Task: estimate the PET-OMat-S (machine-learned potential) result for In₆Al₂N₇P in Cm, #8.
Answer: isotropic shear modulus μ (Hill approximation) 47.77 GPa and E_VRH 125.8 GPa

Measurements on Cu2O (Pn-3m) find a shear modulus of 10.3 GPa (single crystal, ultrasonic), a Young's modulus of 30.12 GPa (cuprite, 293 K) and a C44 of 10.9 GPa (cubic).
Task: estimate the DFT-PBEsol result for Cu₂O in Pn3̄m, #224.
Answer: isotropic shear modulus μ (Hill approximation) 5.58 GPa, E_VRH 16.51 GPa and elastic stiffness coefficient c44 4.62 GPa